## demicheleite-(I) (BiSI) (space group Pnma), (010) surface, 4.2 Å film
r²SCAN results
electron affinity: 4.0 eV
experimental value: BiSI (Pnma): electron affinity 4.3 eV (film, nanostructure, UPS ionisation energy minus optical gap)

## Pb₂SnSeTe₂(101̄0) surface (space group P3̄m1), 15.7 Å film
optB88-vdW results
electron affinity: 4.2 eV

## SrSnS₂(010) surface (space group P2₁/c), 5.8 Å film
HSE06@PBE results
electron affinity: 1.8 eV

## rutile titanium dioxide(110) surface (space group P4₂/mnm), 9.6 Å film
GGA-PBEsol results
electron affinity: 6.0 eV
experimental value: TiO2 (rutile, P42/mnm): electron affinity 4 eV (single crystal, derived from Au barrier height, assuming effective mass 9 m0, Au Schottky barrier)

## SnSiGe₂(001) surface (space group C2/m), 21.3 Å film, hydrogen-capped
LDA results
electron affinity: 4.4 eV

## HfSnS4 (space group Imma), (110) surface, 10.4 Å film
LDA results
electron affinity: 5.4 eV

## BiAsSeTe₂ (space group R3m), freestanding sheet, 1 layer
HSE06@PBE results
remark: doubtful
electron affinity: 4.1 eV

## boron nitride (BN) (space group P6̄m2), freestanding sheet, 3 layers
r²SCAN results
electron affinity: 1.0 eV
experimental value: BN (cubic, F-43m): electron affinity -0.3 eV

## ZrOSe(001) surface (space group P2₁3), 11.6 Å film
GGA-PBE results
electron affinity: 3.0 eV

## MgCdZn₂S₄(112̄0) surface (space group P3m1), 7.8 Å film
GGA-PBEsol results
electron affinity: 3.7 eV

## ScAlN₂(110) surface (space group P4/mmm), 4.3 Å film
SCAN results
electron affinity: 2.3 eV

## ZrSSe(110) surface (space group Imma), 5.3 Å film
GGA-PBE results
electron affinity: 4.7 eV

## ZrTiO4 (space group I-4m2), (100) surface, 3.9 Å film
GGA-PBEsol results
electron affinity: 3.6 eV

## Ga₅AlAs₆(010) surface (space group Cm), 18.3 Å film
HSE06@PBE results
electron affinity: 3.9 eV

## zincblende copper(I) chloride(110) surface (space group F4̄3m), 5.6 Å film
r²SCAN results
electron affinity: 3.7 eV

## Sn₂SSe (space group Pmc2₁), freestanding sheet, 2 layers
LDA results
remark: doubtful
electron affinity: 3.9 eV

## Ca₂Sb(100) surface (space group I4/mmm), 4.7 Å film
GGA-PBE results
electron affinity: 1.2 eV

## monoclinic ZrO2 (space group P21/c), (010) surface, 5.2 Å film
GGA-PBE results
electron affinity: 1.7 eV
experimental value: ZrO2 (phase not stated): electron affinity 2.07 eV

## molybdenum sulfide selenide (MoSeS), freestanding sheet
WC results
remark: doubtful
electron affinity: 4.0 eV

## Si₂CO₂ (space group I4̄m2), freestanding sheet, 2 layers
PBE+D3(BJ) results
electron affinity: 4.4 eV

## ilmenite NiTiO3 (space group R-3), (10-11) surface, 8.4 Å film
HSE03 results
electron affinity: 3.7 eV

## β-NbNO(010) surface, 10.0 Å film
vdW-DF-cx results
electron affinity: 2.1 eV

## SnGeSiN4 (space group P21/m), (010) surface, 4.7 Å film
PBE+D3(BJ) results
electron affinity: 5.6 eV

## Ga₂AlN₃(112̄0) surface (space group P3m1), 6.3 Å film
GGA-PBEsol results
electron affinity: 3.9 eV

## platinum disulfide (PtS₂) (space group P3̄m1), freestanding sheet, 4 layers
HSE06 results
electron affinity: 4.8 eV

## ScInO3 (space group R-3), (10-11) surface, 13.2 Å film
r²SCAN results
electron affinity: 3.5 eV

## Ge2Si3 (space group C2/m), (001) surface, 16.0 Å film, hydrogen-capped
GGA-PBEsol results
electron affinity: 3.9 eV

## ScBi2SbTe6, sheet
GGA-PBE results
remark: doubtful
electron affinity: 3.8 eV

## Hf₂ZrS₂Se₄ (space group Cm), freestanding sheet, 1 layer
LDA results
electron affinity: 5.3 eV

## MgCdS₂(112̄0) surface (space group P3m1), 10.2 Å film
r2SCAN+rVV10 results
electron affinity: 3.6 eV

## hafnia (HfO₂), freestanding sheet
GGA-PBE results
electron affinity: 3.1 eV

## bismuth(III) selenide (Bi₂Se₃), freestanding sheet
HSE06+D3(BJ) results
electron affinity: 4.9 eV